{"compound": "LiBGeO₄", "space_group": "I4̄, tetragonal", "method": "r2SCAN meta-GGA", "remark": "doubtful: it includes the strain energy of another functional's geometry", "E_form [eV/atom]": -2.2}
{"compound": "GeGaSbTe₄", "system": "nanosheet", "method": "PET-MAD-S 1.6 (machine-learned potential)", "E_form [eV/atom]": -0.1}
{"compound": "In₄NPAs₂", "space_group": "I4̄, tetragonal", "method": "MACE-MPA-0+D3(BJ) (machine-learned potential)", "E_form [eV/atom]": -0.1}
{"compound": "ordered HgS₀.₆Se₀.₄", "space_group": "I4̄m2, tetragonal", "method": "revTPSS", "remark": "doubtful: it includes the strain energy of another functional's geometry", "E_form [eV/atom]": -0.1}
{"compound": "LiAlI₄", "system": "nanosheet", "method": "DFT (PBE)", "E_form [eV/atom]": -0.9}
{"compound": "PbSnO2", "space_group": "Pma2", "method": "r2SCAN meta-GGA", "remark": "doubtful: it includes the strain energy of another functional's geometry", "E_form [eV/atom]": -1.3}
{"compound": "Mg₂TlIn", "space_group": "F4̄3m, cubic", "method": "DFT (PBE)", "E_form [eV/atom]": 0.0}
{"compound": "Lu₃Mn₃Ga₂Si", "space_group": "P6̄, hexagonal", "method": "PET-OMat-S (machine-learned potential)", "E_form [eV/atom]": -0.4}
{"compound": "ThIr₅", "space_group": "P6/mmm, hexagonal", "method": "r2SCAN meta-GGA", "E_form [eV/atom]": -0.5}
{"compound": "TaNb₃As₂Sb₂", "space_group": "Pmm2, orthorhombic", "method": "DFT (PBE)", "remark": "doubtful: it includes the strain energy of another functional's geometry", "E_form [eV/atom]": -0.3}
{"compound": "Mg₂RuO₄", "space_group": "Cmce, orthorhombic", "method": "SCAN", "remark": "doubtful: it includes the strain energy of another functional's geometry", "E_form [eV/atom]": -1.9}
{"compound": "Ru₂PtNiAl₄", "space_group": "R3̄m, rhombohedral", "method": "revTPSS", "E_form [eV/atom]": -0.8}
{"compound": "CsCl-type IrAl", "measured": "formation enthalpy = -185.5 kJ/mol (powder, direct synthesis calorimetry)", "method": "DFT-LDA", "E_form [eV/atom]": -1.0}
{"compound": "ordered Zr₀.₇₅Ti₀.₂₅Se₂", "space_group": "Pmm2, orthorhombic", "method": "DFT-LDA", "remark": "doubtful: it includes the strain energy of another functional's geometry", "E_form [eV/atom]": -1.2}
{"compound": "SnSi7C8", "space_group": "R3m", "method": "PET-OMAD-S (machine-learned potential)", "E_form [eV/atom]": -0.1}
{"compound": "YSc₂Al₂N₅", "space_group": "R3̄m, rhombohedral", "method": "PET-MAD-S 1.6 (machine-learned potential)", "E_form [eV/atom]": -1.7}
{"compound": "Cu₂ZnTiS₄", "space_group": "Pmn2₁, orthorhombic", "method": "DFT (PBE)", "remark": "doubtful: it includes the strain energy of another functional's geometry", "E_form [eV/atom]": -0.7}
{"compound": "W₂CoPt", "space_group": "Pmm2, orthorhombic", "method": "WC", "remark": "doubtful: it includes the strain energy of another functional's geometry", "E_form [eV/atom]": -0.1}
{"compound": "TaNb2C3", "space_group": "Immm", "method": "DFT-LDA", "E_form [eV/atom]": -0.6}
{"compound": "Tl2Ga2S3Se", "space_group": "Pm", "method": "PET-MAD-S 1.6 (machine-learned potential)", "E_form [eV/atom]": -0.5}
{"compound": "HfPtS₂Se₂", "space_group": "P3m1, trigonal", "method": "DFT-LDA", "E_form [eV/atom]": -1.0}
{"compound": "TaMoO₄", "space_group": "P4̄2₁m, tetragonal", "method": "r2SCAN+rVV10", "remark": "doubtful: it includes the strain energy of another functional's geometry", "E_form [eV/atom]": -2.5}
{"compound": "Mg₂TiZrO₆", "space_group": "P4/mcc, tetragonal", "method": "SevenNet-l3i5 (machine-learned potential)", "E_form [eV/atom]": -2.7}
{"compound": "Ti2Sn2S5Se3", "space_group": "Pm", "method": "DFT-LDA", "E_form [eV/atom]": -0.9}